Calculated properties

intermetallic Nb3Zn (space group Pm-3n) / PET-OMat-S (machine-learned potential) / frequency of the lowest Γ-point optical mode (negative values denote imaginary frequencies): 14.13 cm⁻¹
SiSe2 (silicon(IV) selenide) (space group P4_12_12) / hybrid DFT (HSE06) (remark: doubtful) / mean atomic volume: 21.9 Å³ per atom; vs experiment: SiSe2 (Ibam): volume 28.28 Å³/atom (diffraction)
manganese copper antimonide MnCu2Sb (space group Fm-3m) / DFT (PBEsol) / formation energy from the elements: 0.27 eV per atom
Nb2WMo9 (space group Immm) / DFT (LDA) (remark: doubtful: it includes the strain energy of another functional's geometry) / ΔE_mix vs. Immm NbMo3 and Immm WMo3: -3.823 meV/atom